Computed values

TaCoAu [#63] by DFT-r2SCAN => volume 15 Å³/atom
NpCl<sub>4</sub> [#12] by r2SCAN+rVV10 => volume 27 Å³/atom; vs observed: NpCl4 (I41/amd): volume = 25.38 Å³/atom (diffraction)
Fr<sub>2</sub>Pd<sub>3</sub>S<sub>4</sub> [#69] by r2SCAN+rVV10 => volume 27 Å³/atom
WNiIr<sub>2</sub> [#139] by DFT-r2SCAN => volume 14 Å³/atom
Sr<sub>5</sub>Zn<sub>2</sub>In [#140] by DFT-r2SCAN => volume 37 Å³/atom
K<sub>2</sub>Sb<sub>4</sub>O<sub>7</sub> [#15] by DFT-r2SCAN => volume 20 Å³/atom
NaTlPdF<sub>6</sub> [#102] by DFT-r2SCAN => volume 15 Å³/atom
Au<sub>5</sub>Bi<sub>6</sub> [#12] by r2SCAN+rVV10 => volume 25 Å³/atom
Rb<sub>2</sub>Cd<sub>2</sub>TeSe<sub>2</sub> [#12] by r2SCAN+rVV10 => volume 35 Å³/atom
Y<sub>3</sub>Zn<sub>2</sub>In<sub>9</sub> [#71] by DFT-r2SCAN => volume 24 Å³/atom
Gd<sub>3</sub>WO<sub>6</sub>(BO<sub>3</sub>) [#173] by DFT-r2SCAN => volume 12 Å³/atom
ZrIrAl<sub>5</sub> [#123] by DFT-r2SCAN => volume 17 Å³/atom